First-principles data

- Au4TeSe (P4mm): rVV10 volume 26.5 A^3/atom
- Cs2NaTaTeSe3 (Cm): r2SCAN formation energy from the elements -1.21 eV per atom
- GaGeP (P3m1): PBEsol0 computed E_gap 2.13 eV
- γ′-Ni4N, -1.2% biaxial strain in the (001) plane: MS-B86bl (remark: doubtful: the cells may be in different spin or electronic states, so their differences needn't come from the stated change) mean density of states in a window of roughly ±0.2 eV centred on E_F 1.205 states/eV per atom, degree of spin polarisation around E_F -26.61 %, largest local magnetic moment (spin contribution) 0.780 μ_B
- Ti2FeIr2PtAl2 (P-4m2): r2SCAN magnetic moment per atom 0.11 μB per atom
- zincblende HgSe (F-43m): OFR2 volume 29.1 A^3/atom [experiment: volume = 28.15 Å³/atom (diffraction)]
- Cu2HgPbS4 (I-42m), at 4 GPa: PBEsol wavenumber of the lowest-lying optical phonon at the Brillouin zone centre (negative if imaginary) 41.11 cm⁻¹
- Rb2LiTlCl6 (Fm-3m): r2SCAN+D4 volume 26.9 A^3/atom